Simulation summary

| compound | symmetry | case | theory | remark | result | measured |
|---|---|---|---|---|---|---|
| CMo2 | P-3m1 | -0.75% biaxial strain in the (10-10) plane | r2SCAN meta-GGA | - | c 4.612 Å; density ρ 9.129 g/cm³; mean NN distance 2.104 Å; shortest center-to-vertex distance in the Mo coordination polyhedron 2.104 Å; distance from Mo to its farthest first-shell neighbor 2.114 Å; perpendicular strain ε_⊥ along the (10-10) normal 0.529 % | unstrained CMo2 (CMo2 type, hexagonal, P-3m1): density 9.06 g/cm³ (x-ray); unstrained CMo2 (CMo2 type, pseudohexagonal, P-3m1): a = 3.002, c = 4.729 Å |
| Ba3SrTa2O9 | P-3m1 | +1.2% biaxial strain in the (10-10) plane | HSE06 hybrid DFT | - | c 7.717 Å; density ρ 7.043 g/cm³; mean NN distance 2.168 Å; shortest center-to-vertex distance in the Sr coordination polyhedron 2.402 Å; distance from Sr to its farthest first-shell neighbor 2.424 Å; perpendicular strain ε_⊥ along the (10-10) normal -0.763 % | unstrained Ba3SrTa2O9 (P-3m1): a = 5.95, c = 7.47 Å (powder) |
| V2WO8 | Cm | - | r2SCAN meta-GGA | doubtful: two programs disagree under PBEsol | c 4.107 Å | - |
| Pd3SnSe5 | R3 | - | GGA-PBEsol | doubtful | c 14.23 Å | - |
| OsFrF6 | R-3m | (10-10) in-plane biaxial strain of +1% | HSE06 hybrid DFT | - | c 8.518 Å; density ρ 5.187 g/cm³; mean NN distance 2.050 Å; shortest center-to-vertex distance in the F coordination polyhedron 1.880 Å; distance from F to its farthest first-shell neighbor 1.881 Å; perpendicular strain ε_⊥ along the (10-10) normal -0.637 % | - |
| SnTe | P3m1 | - | r2SCAN+rVV10 | doubtful: two programs disagree under rev-vdW-DF2 | c 4.699 Å | - |
| GaIn5S8 | I-4 | uniaxially strained by +2% along [110] | r2SCAN meta-GGA | - | c 7.839 Å; density ρ 4.521 g/cm³; mean NN distance 2.467 Å; shortest center-to-vertex distance in the Ga coordination polyhedron 2.322 Å; distance from Ga to its farthest first-shell neighbor 2.322 Å; average transverse strain -0.492 % | - |
| ZrNaCsF6 | P312 | - | GGA-PBEsol | doubtful | c 6.172 Å | - |
| ThSi2-type yttrium disilicide | - | uniaxially strained by +1.5% along [100] | r2SCAN meta-GGA | - | c 14.43 Å; density ρ 4.171 g/cm³; mean NN distance 2.586 Å; shortest center-to-vertex distance in the Si coordination polyhedron 2.344 Å; distance from Si to its farthest first-shell neighbor 2.385 Å; average transverse strain -0.550 % | unstrained YSi2 (alpha-ThSi2 type, I41/amd): a = 4.04, c = 13.42 Å; unstrained YSi2 (tetragonal, I41/amd): density 4.39 g/cm³ (theoretical density) |
| CaC2-type strontium acetylide | - | (100) in-plane biaxial strain of -0.5% | r2SCAN meta-GGA | - | c 6.778 Å; density ρ 3.255 g/cm³; mean NN distance 1.757 Å; shortest center-to-vertex distance in the Sr coordination polyhedron 2.762 Å; distance from Sr to its farthest first-shell neighbor 2.966 Å; perpendicular strain ε_⊥ along the (100) normal 0.264 % | unstrained SrC2 (CaC2 type, I4/mmm): a = 4.12, c = 6.72 Å; unstrained SrC2 (tetragonal, I4/mmm): density 3.2 g/cm³ |
| tetragonal strontium hafnium oxide | - | (100) in-plane biaxial strain of +3% | r2SCAN meta-GGA | - | c 8.543 Å; density ρ 7.339 g/cm³; mean NN distance 2.209 Å; shortest center-to-vertex distance in the Hf coordination polyhedron 2.079 Å; distance from Hf to its farthest first-shell neighbor 2.136 Å; perpendicular strain ε_⊥ along the (100) normal -2.039 % | unstrained SrHfO3 (orthorhombic perovskite, Pnma): density 7.6 g/cm³ |
| CaN2Cl2 | C2/m | - | HSE06+D3 | doubtful: two programs disagree under rVV10 | c 9.178 Å; shortest center-to-vertex distance in the N coordination polyhedron 1.102 Å; distance from N to its farthest first-shell neighbor 1.102 Å | - |
| Hg2CdMgSe4 | I-42m | uniaxially strained by -1.6% along [100] | HSE06 hybrid DFT | - | c 12.25 Å; density ρ 6.228 g/cm³; mean NN distance 2.612 Å; shortest center-to-vertex distance in the Mg coordination polyhedron 2.581 Å; distance from Mg to its farthest first-shell neighbor 2.581 Å; average transverse strain 0.666 % | - |
| alpha-titanium | - | (10-10) in-plane biaxial strain of +1% | GGA-PBEsol | - | c 4.632 Å; density ρ 4.704 g/cm³; mean NN distance 2.854 Å; shortest center-to-vertex distance in the Ti coordination polyhedron 2.854 Å; distance from Ti to its farthest first-shell neighbor 2.931 Å; perpendicular strain ε_⊥ along the (10-10) normal -0.967 % | unstrained Ti (P63/mmc): a = 2.95, c = 4.72 Å, density 4.5 g/cm³ (298 K) |
| Al3Ru2 | I4/mmm | uniaxially strained by +2% along [100] | r2SCAN meta-GGA | - | c 14.19 Å; density ρ 6.893 g/cm³; mean NN distance 2.551 Å; shortest center-to-vertex distance in the Al coordination polyhedron 2.523 Å; distance from Al to its farthest first-shell neighbor 3.140 Å; average transverse strain -0.548 % | - |
| Mo2CaO4 | I41/amd | uniaxially strained by +1.2% along [100] | HSE06 hybrid DFT | - | c 7.298 Å; density ρ 5.756 g/cm³; mean NN distance 2.138 Å; shortest center-to-vertex distance in the Mo coordination polyhedron 2.118 Å; distance from Mo to its farthest first-shell neighbor 2.146 Å; average transverse strain -0.381 % | - |